Computed values

Q: What does r2SCAN give for Lu2MoO5 (Pnma)?
A: The volume is 13.0 Å³/atom.

Q: What does r²SCAN+rVV10 give for the mercury niobium selenide HgNbSe3 (P1)?
A: The volume is 25.5 Å³/atom.

Task: estimate the PBEsol result for intermetallic NbCrSn4 (F222).
Answer: volume 20.5 Å³/atom

Q: What does r2SCAN give for the yttrium molybdenum nitride YMo2N5 (C2/c)?
A: The volume is 16.5 Å³/atom.

Q: What does r2SCAN give for intermetallic MgHf3Mo (P3)?
A: The volume is 20.9 Å³/atom.

Q: What does HSEsol give for Ag2 C1 F6 O2 Ru1 (P-1)?
A: The volume is 17.1 Å³/atom.

Q: What does r²SCAN+rVV10 give for As1 Cu1 Mo1 S1 (R3m)?
A: The volume is 16.2 Å³/atom.

Task: estimate the r2SCAN result for the iron indium silicide FeIn4Si5 (P3m1).
Answer: volume 20.9 Å³/atom

Q: What does r²SCAN+rVV10 give for the copper indium zirconium telluride CuInZrTe4 (P4_122)?
A: The volume is 29.4 Å³/atom.

Task: estimate the r2SCAN result for Al2Si (P4/mmm).
Answer: volume 17.9 Å³/atom

Q: What does r2SCAN give for spinel ZnCr2S4 (Fd-3m)?
A: The volume is 17.9 Å³/atom.
In the lab, it shows a volume of 17.78 Å³/atom (diffraction).

Task: estimate the r2SCAN result for B3 Li1 O5 (P2_1).
Answer: volume 7.2 Å³/atom
In experiments on B3 Li1 O5 (Pna21), the volume is 8.97 Å³/atom (248 K, diffraction).